Calculated properties

Calculations on tetragonal caesium superoxide ((001) biaxial strain, ε = -1.2%) with DFT-LDA (remark: without LO-TO splitting) yield a maximum zone-center phonon frequency (no LO-TO splitting) of 1203 cm^-1. In experiments on unstrained CsO2 (I4/mmm), the highest zone-centre phonon is 1137 cm⁻¹ (300 K, Raman).

Calculations on Mg3La [Fm-3m] with PET-MAD-S 1.6 (machine-learned potential) (remark: without LO-TO splitting) yield a maximum zone-center phonon frequency (no LO-TO splitting) of 227 cm^-1.

Calculations on NaNbS2 [P63/mmc] (+1.5% biaxial strain in the (10-10) plane) with PET-OMAD-S (machine-learned potential) (remark: without LO-TO splitting) yield a maximum zone-center phonon frequency (no LO-TO splitting) of 391 cm^-1.

With r2SCAN meta-GGA, we obtain for ordered Ge0.125Si0.875C [P3m1] (remark: without LO-TO splitting) a maximum zone-center phonon frequency (no LO-TO splitting) of 954 cm^-1.

Calculations on magnesium aluminum oxide (MgAl2O4) [Imma] ((010) biaxial strain, ε = +2.4%) with r2SCAN+D4 (remark: without LO-TO splitting) yield a maximum zone-center phonon frequency (no LO-TO splitting) of 755 cm^-1. In experiments on unstrained MgAl2O4 (cubic spinel, Fd-3m), the highest zone-centre phonon is 768 cm⁻¹ (single crystal, confocal Raman).

With DFT (PBE), we obtain for zinc-blende cadmium(II) selenide ((001) biaxial strain, ε = +1%) (remark: without LO-TO splitting) a maximum zone-center phonon frequency (no LO-TO splitting) of 157 cm^-1. In experiments on unstrained CdSe (zincblende, F-43m), the zone-centre TO phonon is 169 cm⁻¹ (300 K).

With rSCAN, we obtain for rock-salt TiC [Fm-3m] (remark: without LO-TO splitting) a maximum zone-center phonon frequency (no LO-TO splitting) of 515 cm^-1.

With PET-OMat-S (machine-learned potential), we obtain for CdZnSSe [P3m1] (remark: without LO-TO splitting) a maximum zone-center phonon frequency (no LO-TO splitting) of 261 cm^-1.

With SevenNet-0 (machine-learned potential), we obtain for TaSiC2 [P6_3mc] (remark: doubtful: it relaxed to a cell whose proportions differ from the given one's by over 8%; without LO-TO splitting) a maximum zone-center phonon frequency (no LO-TO splitting) of 758 cm^-1.

Calculations on Cu2Ni [Fm-3m] with DFT (PBEsol) (remark: without LO-TO splitting) yield a maximum zone-center phonon frequency (no LO-TO splitting) of 274 cm^-1.

Calculations on PbSrBa2O [P4/mmm] ((001) biaxial strain, ε = +3.6%) with DFT (PBE) (remark: without LO-TO splitting) yield a maximum zone-center phonon frequency (no LO-TO splitting) of 199 cm^-1.

With SevenNet-0 (machine-learned potential), we obtain for PbCrSr2O6 [Fm-3m] (remark: without LO-TO splitting) a maximum zone-center phonon frequency (no LO-TO splitting) of 604 cm^-1.

Calculations on a freestanding sheet of carbon (C) (+1.2% in-plane uniaxial strain perpendicular to the shortest lattice vector) with LCBOP (force field) (remark: without LO-TO splitting) yield a maximum zone-center phonon frequency (no LO-TO splitting) of 1505 cm^-1.

With DFT (PBE), we obtain for tetragonal rutile stannic oxide ([100]–[001] shear strain: +1.5%) (remark: without LO-TO splitting) a maximum zone-center phonon frequency (no LO-TO splitting) of 708 cm^-1. When unstrained SnO2 (rutile, P42/mnm) is measured, the highest zone-centre phonon is 779.5 cm⁻¹ (powder, 80 K, Raman spectroscopy).

Calculations on SnZr3Ba4O12 [P4/mmm] ((001) biaxial strain, ε = +1%) with DFT (PBEsol) (remark: without LO-TO splitting) yield a maximum zone-center phonon frequency (no LO-TO splitting) of 733 cm^-1.

Calculations on Al7Sn [P4/mmm] with DFT (PBE) (remark: without LO-TO splitting) yield a maximum zone-center phonon frequency (no LO-TO splitting) of 294 cm^-1.

Calculations on ZnSiO3 [C2/m] with DFT (PBE) (remark: without LO-TO splitting) yield a maximum zone-center phonon frequency (no LO-TO splitting) of 879 cm^-1.

With DFT (PBE), we obtain for octalithium plumbate (Li8PbO6) [R-3] (remark: without LO-TO splitting) a maximum zone-center phonon frequency (no LO-TO splitting) of 591 cm^-1.

With SevenNet-l3i5 (machine-learned potential), we obtain for Fe2WB3 [Amm2] (remark: without LO-TO splitting) a maximum zone-center phonon frequency (no LO-TO splitting) of 708 cm^-1.

Calculations on SnSi2 [I-4m2] with DFT-LDA (remark: without LO-TO splitting) yield a maximum zone-center phonon frequency (no LO-TO splitting) of 448 cm^-1.

With EAM (force field), we obtain for hcp Ru [P63/mmc] (-2.4% biaxial strain in the (10-10) plane) (remark: without LO-TO splitting) a maximum zone-center phonon frequency (no LO-TO splitting) of 285 cm^-1.

With MACE-MPA-0 (machine-learned potential), we obtain for InBi2ScO6 [R-3] (remark: without LO-TO splitting) a maximum zone-center phonon frequency (no LO-TO splitting) of 597 cm^-1.

With MACE-MPA-0 (machine-learned potential), we obtain for NbTa5N3 [Cm] (remark: without LO-TO splitting) a maximum zone-center phonon frequency (no LO-TO splitting) of 576 cm^-1.

With DFT (PBEsol), we obtain for caesium bromide (CsBr) [Fm-3m] (fixed CsCl cell) (remark: without LO-TO splitting) a maximum zone-center phonon frequency (no LO-TO splitting) of 98 cm^-1. Experiment gives unstrained CsBr (Pm-3m) a highest zone-centre phonon of 76.39 cm⁻¹ (measured phonon dispersion).

Calculations on AlBNAs [P-6m2] (at 4.5 GPa) with PBE+D3 (remark: without LO-TO splitting) yield a maximum zone-center phonon frequency (no LO-TO splitting) of 977 cm^-1.

With PBE+U, we obtain for sodium aurate (NaAuO2) [C2/m] (remark: without LO-TO splitting) a maximum zone-center phonon frequency (no LO-TO splitting) of 544 cm^-1.

Calculations on Ge2N2O [Cmc2_1] with DFT (PBEsol) (remark: without LO-TO splitting) yield a maximum zone-center phonon frequency (no LO-TO splitting) of 882 cm^-1.

With DFT (PBEsol), we obtain for wurtzite indium(III) nitride [P6_3mc] ((10-10) biaxial strain, ε = +2%) (remark: without LO-TO splitting) a maximum zone-center phonon frequency (no LO-TO splitting) of 543 cm^-1. In experiments on InN (F-43m), the highest zone-centre phonon is 457 cm⁻¹ (film, Raman scattering).

With DFT (PBE), we obtain for ScSn3Si4 [Pm-3m] (remark: without LO-TO splitting) a maximum zone-center phonon frequency (no LO-TO splitting) of 277 cm^-1.

With DFT (PBEsol), we obtain for ordered InP0.2As0.8 [I-4] (+2% biaxial strain parallel to (001), zero out-of-plane strain) (remark: without LO-TO splitting) a maximum zone-center phonon frequency (no LO-TO splitting) of 286 cm^-1.

With MACE-MPA-0 (machine-learned potential), we obtain for CuCoNb6 [Pm-3] (remark: without LO-TO splitting) a maximum zone-center phonon frequency (no LO-TO splitting) of 251 cm^-1.

Calculations on PtHfS4 [P2/m] ((100) biaxial strain, ε = -1%) with PBE+D3(BJ) (remark: without LO-TO splitting) yield a maximum zone-center phonon frequency (no LO-TO splitting) of 351 cm^-1.